First-principles data

Task: estimate the GGA-PBEsol result for rock salt barium selenide (Fm3̄m).
Answer: atomic volume 35.2 Å³ per atom
In the lab, it shows a volume of 35.94 Å³/atom (diffraction).

Q: What does GGA-PBEsol give for rhombohedral Ni₃Sc₂S₂ (R3̄m)?
A: The atomic volume is 14.5 Å³ per atom.

Q: What does PET-OMAD-S (machine-learned potential) give for w-boron nitride (P6₃mc)?
A: The atomic volume is 5.9 Å³ per atom.
As measured, BN (F-43m) has a volume of 5.91 Å³/atom (diffraction).

Task: estimate the PET-OMAD-S (machine-learned potential) result for tetragonal TiRu₃ (I4/mmm).
Answer: atomic volume 13.8 Å³ per atom

Q: What does DFT-LDA give for trigonal BaAlGeH (P3m1)?
A: The atomic volume is 20.2 Å³ per atom.
When it is measured, the volume is 21.32 Å³/atom (300 K, diffraction).

Task: estimate the PET-OMat-S (machine-learned potential) result for α-quartz SiO2 (P3121).
Answer: atomic volume 13.3 Å³ per atom
As measured, it has a volume of 12.56 Å³/atom (diffraction).

Task: estimate the PET-OMAD-S (machine-learned potential) result for tetragonal SrGa₄ (I4/mmm).
Answer: atomic volume 20.5 Å³ per atom
Measurements on it find a volume of 21.22 Å³/atom (120 K, diffraction).

Q: What does GFN1-xTB (tight binding) give for cubic Cu₄I₃Br (P4̄3m)?
A: The atomic volume is 28.5 Å³ per atom.

Q: What does GGA-PBEsol give for trigonal CaMg₂As₂ (P3̄m1) ((0001) biaxial strain, ε = +0.75%)?
A: The atomic volume is 23.2 Å³ per atom.
In experiments on unstrained CaMg2As2 (P-3m1), the volume is 23.26 Å³/atom (diffraction).

Q: What does PBEsol+D3(BJ) give for rhombohedral NaTlO₂ (R3̄m) ((0001) biaxial strain, ε = -1%)?
A: The atomic volume is 13.1 Å³ per atom.

Task: estimate the DFT-LDA result for graphite (carbon) (P6₃/mmc) ((0001) biaxial strain, ε = -1%).
Answer: atomic volume 8.1 Å³ per atom
Experiment gives unstrained C (P63/mmc) a volume of 8.82 Å³/atom (diffraction).

Q: What does GGA-PBE give for rock-salt TaC (Fm-3m) (+2.4% uniaxial strain along [001])?
A: The atomic volume is 11.4 Å³ per atom.
Measurements on unstrained TaC (Fm-3m) find a volume of 11.04 Å³/atom (diffraction).

Task: estimate the DFT-LDA result for B4 zinc(II) oxide ((0001) biaxial strain, ε = +1.5%).
Answer: atomic volume 11.5 Å³ per atom
Measurements on unstrained ZnO (P63mc) find a volume of 11.90 Å³/atom (293 K, diffraction).

Q: What does GGA-PBEsol give for LaSc3P4 (Pm-3m)?
A: The atomic volume is 20.5 Å³ per atom.

Q: What does GGA-PBE give for merenskyite (palladium ditelluride) ((0001) biaxial strain, ε = +2.4%)?
A: The atomic volume is 26.5 Å³ per atom.
In the lab, unstrained PdTe2 (P-3m1) shows a volume of 23.90 Å³/atom (113 K, diffraction).

Task: estimate the PET-MAD-S 1.6 (machine-learned potential) result for RbYS2 (R-3m).
Answer: atomic volume 27.4 Å³ per atom
In the lab, it shows a volume of 26.95 Å³/atom (302 K, diffraction).

Q: What does AM05 give for zinc-blende ZnSe (F-43m) (+2% biaxial strain in the (111) plane)?
A: The atomic volume is 23.2 Å³ per atom.
Experiment gives unstrained ZnSe (F-43m) a volume of 22.55 Å³/atom (diffraction).

Task: estimate the r²SCAN result for face-centered cubic titanium ((111) biaxial strain, ε = +0.8%).
Answer: atomic volume 17.5 Å³ per atom
In experiments on unstrained Ti (P63/mmc), the volume is 17.66 Å³/atom (diffraction).

Task: estimate the PET-OMAD-S (machine-learned potential) result for alpha-lithium gallium oxide.
Answer: atomic volume 8.8 Å³ per atom
Experimentally, LiGaO2 (Pna21) has a volume of 10.75 Å³/atom (diffraction).

Q: What does GGA-PBE give for GaAlN2 (R3m) (+0.5% uniaxial strain along [1-100])?
A: The atomic volume is 11.3 Å³ per atom.

Q: What does CHGNet 0.3.0 (machine-learned potential) give for hexagonal tungsten carbide ((101̄0) biaxial strain, ε = +1.5%)?
A: The atomic volume is 10.8 Å³ per atom.
When unstrained WC (P-6m2) is measured, the volume is 10.32 Å³/atom (diffraction).

Task: estimate the GGA-PBEsol result for D022 tantalum trialuminide.
Answer: atomic volume 15.6 Å³ per atom
As measured, it has a volume of 15.75 Å³/atom (293 K, diffraction).

Task: estimate the PET-OMAD-S (machine-learned potential) result for TaV3 (Fm-3m).
Answer: atomic volume 14.1 Å³ per atom

Q: What does PET-MAD-S 1.6 (machine-learned potential) give for zinc blende cadmium telluride (F4̄3m) (at 2 GPa)?
A: The atomic volume is 33.6 Å³ per atom.
In experiments on CdTe (F-43m) at ambient pressure, the volume is 34.01 Å³/atom (diffraction).